DFT results

| Crystal | Symmetry | System | Method | Remark | Result | observed |
|---|---|---|---|---|---|---|
| MoN | P63/mmc | - | PBE | doubtful: it includes the strain energy of another functional's geometry | formation energy per atom -0.41 eV/atom | MoN (phase not stated): formation enthalpy -17 kcal/mol |
| BiSbSeTe2 | - | 2D form, two layers, turned 180°, Te over Se | PBEsol+D3 | doubtful | E_vac − E_CBM 4.24 eV | - |
| Te2V | - | 2D form, two layers, turned 180°, Te over Te | PW91 | - | WF 4.57 eV | - |
| CuPt-ordered GaAs0.5Sb0.5 | R3m | - | LDA | - | formation energy per atom -0.18 eV/atom | - |
| LaLuO8Ta2 | P-1 | 2 + 2 superlattice | SevenNet-0 (machine-learned potential) | - | Hill-averaged shear modulus GH 55.07 GPa; Hill-averaged Young's modulus 145.6 GPa; Poisson's ratio νH in the Hill approximation 0.322; polycrystalline P-wave velocity 4.959 km s⁻¹; transverse sound velocity vt of the polycrystalline aggregate 2.539 km s⁻¹; Debye characteristic temperature from elastic data 359.9 K | - |
| S2Ta | - | 2D form, two layers, turned 180°, S over S | optB86b-vdW | - | density of states within about 0.2 eV of the Fermi energy 0.753 states/eV per atom | - |
| MnSO4 | Cmcm | - | MACE-MPA-0 (machine-learned potential) | - | cell volume per atom 12.9 Å^3/atom | volume 12.09 Å³/atom (diffraction) |
| CNTaZr | P4/mmm | - | PBEsol | - | formation energy per atom -1.25 eV/atom | - |
| orthorhombic FeSe2 | - | - | HSE06 | - | calculated band-gap energy 1.51 eV | band gap 1.0 eV (orthorhombic) |
| CPb2Sn | P63mc | - | SevenNet-0 (machine-learned potential) | - | maximum phonon frequency at Γ (simulation cell) 445.0 cm⁻¹ | - |
| CdMg2P2 | P-4m2 | - | MACE-MPA-0 (machine-learned potential) | - | Hill-averaged shear modulus GH 28.82 GPa; Hill-averaged Young's modulus 74.89 GPa; c11 112.5 GPa; c12 30.60 GPa; c13 38.26 GPa; c33 121.6 GPa | - |
| Zr2CN | P4/nmm | - | r2SCAN | - | density of states within about 0.4 eV of the Fermi energy 0.211 states/eV per atom | - |
| Cs2V2I3Br3 | P-6m2 | 1 + 1 superlattice | r2SCAN | doubtful | hole effective mass (harmonic mean over directions) 3.644 m0 | - |
| BiSbSe3 | - | sheet, two layers, turned 180°, Se over Se | HSE06+D3(BJ) | - | calculated Eg^dir 1.067 eV | - |
| hexagonal InGaO3 | P63/mmc | - | WC | - | electron band mass 0.18 m0 | - |
| ordered Ba0.5Sr0.5O2 | Amm2 | 1 + 1 superlattice | PBEsol | - | mean Ba–neighbor distance (8 nearest neighbors) 2.638 Å | - |